PBEsol+D3(BJ) predicts that orthorhombic Na2S2Zn [No. 72] (remark: doubtful: it includes the strain energy of another functional's geometry) has a formation energy of -1.1 eV per atom. GGA-PBE predicts that cubic Mg2Si [No. 225] has a Poisson's ratio (Hill average) of 0.172, a longitudinal speed of sound in a polycrystal of 7.649 km/s, a transverse speed of sound in a polycrystal of 4.813 km/s and an elastic Debye temperature of 567.8 K. In the lab, it shows a Poisson's ratio of 0.18 and a Debye temperature of 450 K. MACE-MPA-0 (machine-learned potential) predicts that PtPdSi2 [Cc] has a volume of 15 Å³ per atom. vdW-DF-cx predicts that monoclinic As2GaI2V [No. 8] (at the lattice parameters of AlVAs2I2) has a density of states within about 0.2 eV of the Fermi level of 0.472 states/eV per atom, a spin polarisation near the Fermi level of 29.71 % and a largest spin moment on one atom of 0.708 μB. WC gives tetragonal Co2NbRu [No. 123] a formation energy of -0.2 eV per atom. PET-OMAD-S (machine-learned potential) gives trigonal Hg2SeTe [No. 156] a volume of 32 Å³ per atom. r²SCAN gives tetragonal Al5GaN6 [No. 123] (at the lattice parameters of Al5InN6) a calculated smallest direct gap of 3.147 eV. PET-OMat-S+D3(BJ) (machine-learned potential) gives orthorhombic O3SrZr [No. 74] (-0.8% (001) biaxial strain) an energy relative to the unstrained cell of 1.545 meV/atom and a mean in-plane stress, positive in tension of -2.256 GPa. GGA-PBEsol gives monoclinic LiMn2O3 [No. 15] (+2% (100) biaxial strain) (remark: not the ground state) a volume of 9 Å³ per atom. SevenNet-l3i5 (machine-learned potential) predicts that tetragonal ClGdO4Y2 [No. 123] (external pressure of 3 GPa) has a volume of 17 Å³ per atom. PBEsol+D3(BJ) predicts that w-BN (+1.5% uniaxial deformation along [0001]) has a static dielectric constant of 7. In experiments on unstrained BN (hexagonal, P63/mmc), the static permittivity is 4.08 (ceramic, 298 K, at 1 MHz). GGA-PBEsol predicts that 4H-SZn [No. 186] has a formation energy of -0.8 eV per atom. Experimentally, SZn (zinc blende, F-43m) has a formation enthalpy of -49.2 kcal/mol (298 K). GGA-PBE gives In2BAs3 [P3m1] a density of states within about 0.2 eV of the Fermi level of 0.069 states/eV per atom, a shear modulus (Hill average) of 24.80 GPa, a Young's modulus (Hill average) of 65.08 GPa, an elastic constant C11 of 79.74 GPa, an elastic constant C12 of 44.55 GPa and an elastic constant C13 of 35.31 GPa. GGA-PBE predicts that orthorhombic Hg2Mg2SeTe3 [No. 25] (at the lattice parameters of Cd2Hg2SeTe3) has a mean distance to the nearest neighbour of 2.781 Å and a mean distance from the Mg site to its 4 nearest neighbours of 2.800 Å. LAK predicts that rhombohedral AlC2Hf [No. 166] (-1% (0001) biaxial strain) has a density of states within about 0.2 eV of the Fermi level of 0.508 states/eV per atom, a mean Fermi velocity of 4.697 10⁵ m/s, an energy relative to the unstrained cell of 3.268 meV/atom and a mean in-plane stress, positive in tension of -4.485 GPa. r²SCAN gives orthorhombic HfSi4Ti3 [No. 47] (+1.5% (001) biaxial strain) a lattice constant a of 3.757 Å, a lattice constant b of 4.352 Å, a lattice constant c of 7.548 Å, a density of 5.846 g/cm³, a mean distance to the nearest neighbour of 2.645 Å and a shortest distance from Hf to its first shell of neighbours of 2.708 Å. PBE+U predicts that Gd3O4Br [Cmcm] has a formation energy of -3.7 eV per atom. GGA-PBEsol gives orthorhombic AlLiNb2O6 [No. 25] (external pressure of 6 GPa) a density of states within about 0.2 eV of the Fermi level of 0.404 states/eV per atom. GGA-PBEsol predicts that monoclinic Ge2N8SiSn3 [No. 6] (+1.5% uniaxial deformation along [100]) has an electron effective mass of 0.19 electron masses. PBE+D3(BJ) gives monoclinic B7N8Sc [No. 8] (remark: doubtful) an electron effective mass of 3.42 electron masses. LDA predicts that cubic Be2CoCr [No. 225] (remark: doubtful: it includes the strain energy of another functional's geometry) has a formation energy of 0.0 eV per atom. GGA-PBE gives tetragonal Ba3O9SnTi2 [No. 123] (+1.6% uniaxial deformation along [001]) an electron effective mass of 0.66 electron masses. LDA gives rutile GeO2 [No. 136] a calculated smallest direct gap of 1.580 eV. Experimentally, it has a band gap of 4.68 eV (rutile, 10 K, optical absorption). GGA-PBE gives tetragonal Al2CuIrPt2 [No. 115] (remark: doubtful: it includes the strain energy of another functional's geometry) a formation energy of -0.3 eV per atom.